1. K3B6O10Br [R3m, rhombohedral]: DFT (PBE) formation energy -2.35 eV atom⁻¹
2. WCl4 [C2/m]: B3LYP V/N 53.3 Å3/atom
3. CuSiO3·H2O dioptase: DFT (r2SCAN) E_coh 4.77 eV atom⁻¹
4. Na2Ga2GeS6 [Fdd2]: r2SCAN+D4 formation energy -0.97 eV atom⁻¹
5. CsYCdSe3 [Cmcm, orthorhombic]: HSEsol V/N 30.8 Å3/atom [observed: volume = 30.91 Å³/atom (153 K, diffraction)]
6. LaRhO3 (lanthanum rhodate) [Pnma, orthorhombic], geometry optimized with r2SCAN: HISS calculated band gap 3.12 eV [observed: band gap = 1.6 eV]
7. rutile stannic oxide [P42/mnm, tetragonal]: r2SCANh (remark: of the electrons alone, at long wavelengths) refractive index n 1.97, n_max − n_min 0.0900 [observed: refractive index = 2 (rutile, approximate), size of the birefringence = 0.098 (cassiterite, at 589 nm)]
8. K2EuGeSe5 [P21/c, monoclinic]: vdW-DF3-opt2 spin contribution to the Eu magnetic moment 6.71 Bohr magnetons
9. B1 sodium hydride: OFR2 formation energy -0.26 eV atom⁻¹ [observed: formation enthalpy = -56.3 kJ/mol (at 298 K, from a table of selected values)]
10. tetragonal CeC2 [I4/mmm]: BLYP (remark: in its own antiferromagnetic order) total magnetic moment per atom 0.00 μB per atom
11. Gd4GaSbS9 [Aea2, orthorhombic]: RPBE (remark: in its own antiferromagnetic order) total magnetic moment per atom 0.00 μB per atom
12. Mn4Nb2O9 [P-3c1, trigonal]: DFT (LDA) (remark: in its own antiferromagnetic order) total magnetic moment per atom 0.00 μB per atom
13. rock-salt sodium iodide: r2SCAN0 static dielectric constant 7.0 [observed: static permittivity = 7.05 (NaCl structure, 200 K)]
14. cubic FeV2O4: BEEF-vdW single-crystal elastic constant C33 204 GPa, single-crystal elastic constant C44 46.9 GPa, single-crystal elastic constant C66 46.9 GPa
15. SrGa2S4 (strontium thiogallate) [Fddd, orthorhombic]: DFT (PBEsol) static dielectric constant 9.4 [observed: static permittivity = 14 (orthorhombic)]
16. KBaB5O9 [P21/c, monoclinic]: hybrid DFT (HSE06) formation energy -2.66 eV atom⁻¹
17. Ag5IO6 (silver orthoperiodate) [R-3c, rhombohedral]: vdW-DF-cx a 5.841 Å, lattice parameter c 32.781 Å [observed: a = 5.937, c = 32.147 Å (diffraction)]
18. Ba2YGaTe5 [Cmc21, orthorhombic]: r2SCAN+rVV10 calculated smallest valence-to-conduction band separation at the same k-point 0.70 eV [observed: band gap = 1.08 eV (powder, diffuse reflectance)]
19. Gd(NO3)(OH)2 [P21, monoclinic]: DFT (PBE) V/N 10.7 Å3/atom [observed: volume = 10.11 Å³/atom (296 K, diffraction)]
20. CaC2 (calcium acetylide) [I4/mmm, tetragonal]: BLYP V/N 16.8 Å3/atom [observed: CaC2 (P-1): volume = 16.32 Å³/atom (diffraction)]
21. α-manganese molybdate: DFT (r2SCAN) formation energy -2.13 eV atom⁻¹ [observed: formation enthalpy = -1191.6 kJ/mol (monoclinic, 298 K)]
22. wurtzite gallium(III) nitride [P63mc, hexagonal]: hybrid DFT (HSE06) calculated band gap 3.21 eV [observed: band gap = 3.4 eV (bulk)]
23. CaZn2 [Imma, orthorhombic]: LAK isotropic shear modulus 25.4 GPa, Young's modulus (isotropic average) 64.6 GPa, ν_iso 0.273, single-crystal elastic constant C11 113 GPa, single-crystal elastic constant C12 13.6 GPa, single-crystal elastic constant C13 32.8 GPa
24. BaAg2SnS4 [I222, orthorhombic]: PBE0 calculated band gap 2.09 eV [observed: band gap = 1.77 eV (orthorhombic, single crystal)]